When MgCu2-type ScAl2 is calculated with vdW-DF2, the volume per atom is 18.5 Å³/atom.

When tetragonal Mo5Si3 [I4/mcm] is calculated with OFR2, the magnetization M is 0.00 μ_B/atom.

We ran optB86b-vdW on α-BeSO4 and found that its E_form is -1.92 eV atom⁻¹. Measurements on it find a formation enthalpy of -288.05 kcal/mol (α, 298 K).

We ran RPBE on Ni2In-type MnPtGa and found that its lattice parameter a is 4.384 Å and its c-axis lattice parameter is 5.623 Å. Experimentally, it has a = 4.328, c = 5.576 Å (diffraction).

When gamma-CuBr is calculated with revTPSS, the B_0 is 48 GPa. Measurements on it find a bulk modulus of 38.7 GPa.

When wurtzite CdSe [P63mc] is calculated with r2SCAN+D4, the isotropic shear modulus is 14.6 GPa, the Young's modulus (isotropic average) is 40.1 GPa, the Poisson's ratio (polycrystalline average) is 0.374, the single-crystal elastic constant C11 is 73.6 GPa, the single-crystal elastic constant C12 is 45.8 GPa and the single-crystal elastic constant C13 is 38.8 GPa. Experimentally, it has a shear modulus of 15.3 GPa, a Young's modulus of 50 GPa, a Poisson's ratio of 0.37, a C11 of 74.1 GPa (hexagonal, single crystal, 298 K), a C12 of 46.1 GPa and a C13 of 39.3 GPa (single crystal, 298 K).

When sulvanite (Cu3VS4) is calculated with PET-OMAD, harmonic, on a structure that the potential relaxed and DFT didn't (remark: without LO-TO splitting), the top zone-centre optical mode is 440 1/cm.

We ran revPBE on Eu3S4 [I-43d] and found that its magnetization M is 2.71 μ_B/atom.

We ran PBEsol on SmRh2 [Fd-3m] and found that its volume per atom is 17.6 Å³/atom. Experimentally, it has a volume of 17.86 Å³/atom (diffraction).

We ran SCAN on WOCl4 [I4] and found that its lattice parameter a is 8.706 Å and its c-axis lattice parameter is 3.939 Å. Experimentally, WOCl4 (I4) has a = 8.48, c = 3.995 Å (diffraction).

When alpha-CoI2 [P-3m1] is calculated with r2SCAN+rVV10, the m_spin(Co) is 2.50 μ_B.

When Ni2NbAl [Fm-3m] is calculated with optB86b-vdW, the lattice parameter a is 5.959 Å. In experiments on it, a = 5.97 Å.